Simulation summary

Nb₂Fe₂Cu₂O₉ [P3̄c1] | PBE+U | maximum site-projected spin moment 4.220 μ_B
lithium niobate-type FeTiO₃ | DFT-PBEsol | maximum site-projected spin moment 3.619 μ_B; vs expt.: FeTiO3 (R-3): ordered moment 4 μB (for Fe, approximate, neutron diffraction)
CuAlCr4S8 [F-43m] | vdW-DF-cx | maximum site-projected spin moment 3.024 μ_B; vs expt.: ordered moment 2.2 μB (for Cr, 2 K, powder neutron diffraction)
MnNaK₃Cl₆ [R3̄c], spins antiparallel between neighbouring (0001) planes | PBE+U | maximum site-projected spin moment 4.584 μ_B
MnFeV2O7 [C2] | DFT-PBE | maximum site-projected spin moment 3.832 μ_B
AlGaCo₄O₇ [P6₃/mmc] | DFT-r2SCAN | maximum site-projected spin moment 2.590 μ_B
CoCd₂GeO₅ [P2₁] | DFT-r2SCAN | maximum site-projected spin moment 2.690 μ_B
NiFeO₂ [C2/m], ε_[010] = -1%, uniaxial | DFT-PBEsol | maximum site-projected spin moment 3.296 μ_B | energy difference ΔE with respect to the unstrained lattice 0.265 meV atom⁻¹ | axial stress under uniaxial loading (tensile positive) -1.285 GPa
LiSrTiH6 [F-43m], -3% uniaxial strain along [111] | AM05 | maximum site-projected spin moment 0.777 μ_B
VTiHf₂O₈ [Pm] | DFT-r2SCAN | maximum site-projected spin moment 0.976 μ_B
Au₄CeSi₂ [Cmmm], biaxial ε_∥ = +1.5%, (100) plane | DFT-PBE | maximum site-projected spin moment 0.662 μ_B | energy difference ΔE with respect to the unstrained lattice 4.519 meV atom⁻¹ | average in-plane stress (tensile positive) 2.440 GPa
MnKO₂ [I4̄2d] | DFT-PBE | maximum site-projected spin moment 3.092 μ_B
FeBi₂ScO₆ [R3], biaxial ε_∥ = -2.4%, (0001) plane | DFT-PBEsol | maximum site-projected spin moment 3.934 μ_B | energy difference ΔE with respect to the unstrained lattice 14.49 meV atom⁻¹ | average in-plane stress (tensile positive) -7.354 GPa
FeCrO₃ [R3c] | SCAN | maximum site-projected spin moment 3.949 μ_B
IrTiBr₆ [C2/c] | DFT-PBEsol | maximum site-projected spin moment 1.075 μ_B
CrAsPO₇ [P2₁] | PBE+U | maximum site-projected spin moment 2.160 μ_B
MnNiP2S6, sheet, -2% uniaxial strain along a shortest lattice vector | DFT-PBE | maximum site-projected spin moment 4.282 μ_B | energy difference ΔE with respect to the unstrained lattice 2.699 meV atom⁻¹ | in-plane uniaxial stress (+ tensile, − compressive) -1.377 N/m
Zn₂MnCs₃F₉ [P6₃/mmc] | PBE+U | maximum site-projected spin moment 4.680 μ_B
FeLi₂NaO₃ [P4₂/mnm] | DFT-r2SCAN | maximum site-projected spin moment 2.760 μ_B
NdLiOS [P4/nmm] | DFT-PBE | maximum site-projected spin moment 3.004 μ_B
MnPTe3 [C2] | LDA+U | maximum site-projected spin moment 3.910 μ_B
FeCuC₂O₆ [R3̄] | PBEsol+U | maximum site-projected spin moment 4.125 μ_B
double perovskite WCuSr₂O₆ | AM05 | maximum site-projected spin moment 0.454 μ_B; vs expt.: ordered moment 0.57 μB (for Cu, 3 K, high-flux neutron powder diffraction)
Ti2NbVO8 [Cm], +2% biaxial strain in the (001) plane | PBE+U | maximum site-projected spin moment 1.189 μ_B